Calculated properties

Within DFT (PBEsol), cubic BaSi₂ (P4₃32, #212) (-1% (111) biaxial strain) is found to have a volume per atom of 24.3 Å3/atom. Experimentally, unstrained BaSi2 (P-3m1) has a volume of 25.20 Å³/atom (diffraction).
trigonal TlSrRbCl₆ (P312, #149) (in the unit cell of CsSrTlCl₆) was studied in DFT (r2SCAN) (remark: without LO-TO splitting), where its top zone-centre optical mode equals 233 cm⁻¹.
Within TM, trigonal GePb₅C₂ (P3m1, #156) is found to have a volume per atom of 25.3 Å3/atom.
Rh2Cd3AuZn6 (I4mm) was studied in hybrid DFT (HSE06), where its ΔEf equals -0.24 eV per atom.
cubic RhMnTe (F4̄3m, #216) was studied in DFT (r2SCAN), where its lowest zone-centre optic mode frequency (negative when imaginary) equals 162.9 cm⁻¹.
BiSb3Te4S2 (Pm) was studied in rVV10, where its incompressibility equals 34 GPa.
hexagonal Ni₅Ta (P6̄2m, #189) (uniaxial [0001] strain of -3%) was studied in OFR2, where its energy relative to the unstrained structure equals 10.76 meV atom⁻¹ and its uniaxial stress (tension positive) equals -9.530 GPa.
Within DFT (PBEsol), ScAgSe2 (R3m) is found to have a lowest zone-centre optic mode frequency (negative when imaginary) of 56.09 cm⁻¹, an orientationally averaged electronic relative permittivity εr,∞ of 10.49 and a zero-frequency electronic refractive index (directional average) of 3.239.